Simulation summary

AgCrF₅ [Immm], moments aligned ferromagnetically by r2SCAN → net magnetization 0.29 μ_B/atom
InBi (indium bismuthide) [P4₂/mnm] by r²SCAN+rVV10 → enthalpy of formation 0.04 eV/atom
KCdCO₃F [P-6m2] by HSE06@PBE → theoretical band gap Eg 3.75 eV; vs measured: optical gap = 5.46 eV (powder, UV-vis diffuse reflectance)
FrK₂Ag₃Sb₂ [R-3m] by PET-MAD-S 1.6 (machine-learned potential) → lowest zone-center optical phonon frequency (negative if imaginary) 39.01 cm-1
Ir₂NiCuAl₄ [Amm2] by PET-OMat-S (machine-learned potential) (remark: without LO-TO splitting) → top zone-centre optical mode 373 cm-1
K2CuC2O6 [Fdd2], at 3 GPa by r2SCAN → lattice parameter a 11.05 Å, cell length b 17.83 Å, c 5.752 Å, calculated density 3.068 g/cm3, average nearest-neighbor distance 1.579 Å, minimum first-shell distance around O 1.253 Å; vs measured: K2CuC2O6 (Fdd2) at ambient pressure: density = 2.79 g/cm³ (single crystal); K2CuC2O6 (Fdd2): a = 11.425, b = 17.658, c = 6.154 Å (diffraction, on the paper's own axes)
Co₃Pd₂Si₅ [P4/mmm], cell parameters taken from Co₃Ni₂Si₅ by PET-OMat-S (machine-learned potential) → compression modulus 296 GPa
HgInAsS [R3m] by r2SCAN (remark: without LO-TO splitting) → top zone-centre optical mode 281 cm-1
Mg₃LuAl₂N₃O₃ [C2/m] by SevenNet-0 (machine-learned potential) → enthalpy of formation -1.92 eV/atom
SnS₂ (tin disulfide) [P2₁/c] by GW (G0W0@r²SCAN) → theoretical smallest direct gap 3.245 eV; vs measured: SnS2 (P-3m1): smallest direct gap = 2.88 eV (optical measurement)
Ag₂ZnSnS₄ (silver zinc tin sulfide) [Ama2] by evGW0@r²SCAN → theoretical band gap Eg 0.99 eV
NbSe₂Cl₂, freestanding sheet, +2% in-plane uniaxial strain perpendicular to the shortest lattice vector by r2SCAN → CBM effective mass 1.58 m_e
La₂Zn₃Si [Fmmm] by PBEsol → average volume per atom 21.8 Å³/atom
Cd₃Zn₃SeTe₅ [P2/m], pressurized to 3 GPa by r2SCAN → distance from zinc to the furthest atom in its first coordination sphere 3.025 Å, volume change -5.359 %
ilmenite-type zinc metatitanate, (0001) biaxial strain, ε = +1% by PBEsol (remark: doubtful) → hole conductivity effective mass (directional harmonic mean) 1.449 m_e
Zn2Ga2S2Se3 [P-3m1] by rev-vdW-DF2 (remark: without LO-TO splitting) → top zone-centre optical mode 407 cm-1
TaW₂Ti₄Cu₂ [C2/m] by MACE-MPA-0 (machine-learned potential) → enthalpy of formation 0.04 eV/atom
SrNa₂S₂ [P-3m1] by PET-OMAD-S (machine-learned potential) → average volume per atom 24.2 Å³/atom
C₁₀Br₈N₂ [P2₁/c] by SevenNet-0+D3(BJ) (machine-learned potential) → lowest zone-center optical phonon frequency (negative if imaginary) 12.29 cm-1
Sr2N2S [C2/c] by PBEsol → average volume per atom 19.7 Å³/atom
Sr2CaMgCu4Sb4 [C2/m] by BEEF-vdW (remark: doubtful: it includes the strain energy of another functional's geometry) → enthalpy of formation -0.54 eV/atom
SrBi₂NbO₆ [R3] by PBEsol → average DOS within approximately ±0.2 eV of the Fermi level 0.253 states/eV per atom
YPo [P63/mmc] by PBEsol (remark: without LO-TO splitting) → top zone-centre optical mode 160 cm-1
cubic lithium sulfide by PBEsol → GH 33.68 GPa, Young's modulus E in the Hill approximation 79.93 GPa, elastic constant C11 86.13 GPa, elastic constant C12 20.71 GPa, elastic constant C44 34.34 GPa